W₂MnFe in #123
functional: GGA-PBE
remark: without LO-TO splitting
highest optical phonon frequency at Γ: 183 cm^-1

Cu₃TeS₃Cl in #160
functional: SevenNet-0 (machine-learned potential)
remark: without LO-TO splitting
highest optical phonon frequency at Γ: 314 cm^-1
observed: highest zone-centre phonon = 359 cm⁻¹ (powder, Raman)

ordered Hg₀.₅Zn₀.₅Te in #115, using the CdZnTe₂ cell parameters
functional: MACE-MPA-0+D3(BJ) (machine-learned potential)
remark: without LO-TO splitting
highest optical phonon frequency at Γ: 168 cm^-1

wurtzite InAs in #186, (0001)-plane biaxial strain: +1.5%
functional: PET-OMAD-S (machine-learned potential)
remark: without LO-TO splitting
highest optical phonon frequency at Γ: 202 cm^-1
observed: InAs (P63mc): highest zone-centre phonon = 217.2 cm⁻¹ (nanostructure, 78 K, Raman scattering)